Computed values

GLLB-SC gives MgZnO2 [R-3m, no. 166] a computed smallest direct gap of 5.197 eV. Experimentally, MgZnO2 (alloy, P63mc) has a band gap of 4.5 eV (film).
HSE03 predicts that InGa2AlP4 [Cm, no. 8] has a computed smallest direct gap of 1.791 eV.
DFT-PBE predicts that LaCuOSe (lanthanum copper oxyselenide) [P4/nmm, no. 129] (+2% equibiaxial strain in (110), other strain components zero) has a computed smallest direct gap of 1.294 eV. In the lab, unstrained LaCuOSe (P4/nmm) shows a band gap of 2.8 eV (direct).
WC gives PtZnO2 [P4/nmm] (-2.25% biaxial strain in the (001) plane) a computed smallest direct gap of 0.964 eV.
RPBE+D3+SOC gives Al4Se3S [P3m1, no. 156] (biaxially strained by +1.6% in the (0001) plane) a computed smallest direct gap of 1.961 eV.
DFT-PBEsol predicts that BAl2N3 [P3m1, no. 156] has a computed smallest direct gap of 3.932 eV.
HSE06@PBE predicts that In4SiGe3O14 [R-3m] (-3% uniaxial strain along [1-100]) has a computed smallest direct gap of 2.855 eV.
rSCAN gives SiGe [Imm2] a computed smallest direct gap of 1.348 eV.
DFT-HSE06 gives LaOI [P4/nmm] a computed smallest direct gap of 4.778 eV. When it is measured, the band gap is 4.82 eV (powder, diffuse reflectance).
DFT (LDA) predicts that Al2TaNbO8 [Cm, no. 8] (+1.5% equibiaxial strain in (001), other strain components zero) has a computed smallest direct gap of 3.700 eV.
WC gives Pb2TiSnO6 [P4/mmm] (at 9 GPa) a computed smallest direct gap of 1.814 eV.
HSE03 predicts that GeSiO4 [P6_3mc, no. 186] has a computed smallest direct gap of 5.744 eV.
mBJ gives Al3P2As [P3m1, no. 156] a computed smallest direct gap of 3.083 eV.
revPBE gives an isolated sheet of SnSb2S2Te2 (+4% in-plane biaxial strain) a computed smallest direct gap of 0.398 eV.
DFT-HSE06 predicts that TiSiO4 (titanium orthosilicate) [Cmmm, no. 65] (keeping the SnSiO4 lattice) has a computed smallest direct gap of 2.465 eV.
HSE06@PBE gives In2AlN3 [Cmc21] a computed smallest direct gap of 1.848 eV.